Computed values

B2 Sn1 Zr2 [Cmmm] / DFT-r2SCAN / volume 15.7 Å³ per atom
Ca4 F3 Li1 N2 [C2/m] / DFT-r2SCAN / volume 14.8 Å³ per atom
Bi1 Na1 Te4 Zn2 [P-3m1] / r2SCAN+rVV10 / volume 30.6 Å³ per atom
Sm4O4Se3 [Amm2] / r2SCAN, of the electrons alone, at long wavelengths / refractive index 2.738 / birefringence 1.265
B2 Ca1 H10 N2 [C2] / PBE0 / band gap by PBE0 5.93 eV
La2OsAl3 [R-3m] / DFT-r2SCAN / net magnetic moment 0.00 μB per atom
O3 Sn2 [P2<sub>1</sub>/c] / r2SCAN with independent particles and HSE06's gap, at long wavelengths / long-wave birefringence by independent particles 0.078 / long-wave refractive index by independent particles 2.20
ordered AlSb<sub>0.5</sub>As<sub>0.5</sub> [R3m] / optB86b-vdW / formation energy -0.30 eV per atom
Cs1 N2 V1 [Fd-3m] / DFT-r2SCAN / electronic permittivity 12.98 / lowest optical vibration at Γ 92 cm⁻¹ / highest vibration at Γ, with the longitudinal shift 1036 cm⁻¹
As4 Ca1 Mg1 Zn4 [P-3m1] / DFT-r2SCAN / mean electron effective mass 0.29 electron masses
Br6 Cs2 Mn1 [Fm-3m] / r2SCAN+U+rVV10 / density 4.52 g/cm³ / energy above competing phases 29 meV/atom
KBeH<sub>3</sub> perovskite / DFT-r2SCAN / density 1.83 g/cm³ / energy above competing phases 276 meV/atom / cohesive energy 2.37 eV/atom
Sr3ThAuAs3 [Pm-3m] / DFT-r2SCAN / volume 30.1 Å³ per atom
Ge2 Ni1 S2 [P2<sub>1</sub>/c] / DFT-r2SCAN / formation energy -0.31 eV per atom
Ag3 Cs1 Na2 P2 [R-3m] / DFT-r2SCAN / net magnetic moment 0.00 μB per atom
Cl20 In4 Li6 Mg5 [I4/mmm] / DFT-HSE06 / theoretical least direct gap 4.53 eV
Ga1 H4 Li1 [P-43m] / r2SCAN+rVV10 / net magnetic moment 0.00 μB per atom
Al1 F6 Li3 [Fm-3m] / r2SCAN+rVV10 / formation energy -3.33 eV per atom [lab value: Al1 F6 Li3 (C2/c): formation enthalpy = -3384 kJ/mol (298 K, NIST-JANAF thermochemical tables)]
Al2 Pb2 Te5 [P-3m1] / rVV10 / formation energy -0.33 eV per atom
Ba2 Pt1 Te1 [Fm-3m] / DFT-r2SCAN / theoretical least direct gap 1.39 eV
ordered Mg<sub>0.5</sub>Zn<sub>0.5</sub>O [Pna2<sub>1</sub>] / DFT-r2SCAN / density-of-states mass of the electrons 0.314 mₑ / electron mass in the lightest direction 0.317 mₑ / electron mass in the heaviest direction 0.323 mₑ / electrons' distance to the next band at their edge 4.19 eV / density-of-states mass of the holes 5.128 mₑ / hole mass in the lightest direction 3.411 mₑ
Ac2 Al1 Co1 O6 [Fm-3m], temperature: 300 / r2SCAN+U / share of the heat-carrying phonons' scattering that is by four-phonon collisions at 300 K by the Boltzmann equation in r2SCAN+U 5 % / free path beyond which half of the heat is carried at 300 K by the Boltzmann equation in r2SCAN+U 37.3 nm
Cs1 La1 O2 [P6<sub>3</sub>/mmc] / DD-RSH-CAM with spin-orbit coupling / theoretical excess of the least direct gap over the band gap by DD-RSH-CAM 0.00 eV
In2 Sn1 Te4 Zn1 [P3m1] / DFT-HSE06 / theoretical least direct gap 0.53 eV
alpha-CuAlCl<sub>4</sub> / r2SCAN+rVV10 / mean electron effective mass 0.41 electron masses
CsCl-type MgRh [Pm-3m] / DFT-r2SCAN / density 7.17 g/cm³ / energy above competing phases -80 meV/atom / cohesive energy 4.04 eV/atom / states at Fermi level 0.45 per eV per atom
N4 W1 Zn3 [Pmn2<sub>1</sub>] / r2SCAN, averaged at 300 K / mean hole mass 1.55 mₑ
H2 O3 Ti1 [Amm2] / r2SCAN+D4 / formation energy -2.15 eV per atom
α-NaAlO<sub>2</sub> [R-3m] / DFT-r2SCAN / formation energy -2.76 eV per atom [lab value: NaAlO2 (Pna21): formation enthalpy = -1133.1 kJ/mol (298 K)]
K7NaSe3 [P63mc] / r2SCAN+rVV10 / net magnetic moment 0.00 μB per atom
Ti2GeC MAX phase [P63/mmc] / DFT-r2SCAN / net magnetic moment 0.00 μB per atom
O1 V1 [Pmmn] / derived from harmonic phonons (r2SCAN, with PBE+U's Born charges) / harmonic heat capacity per volume at 298 K by r2SCAN 3.35 MJ/(m³·K)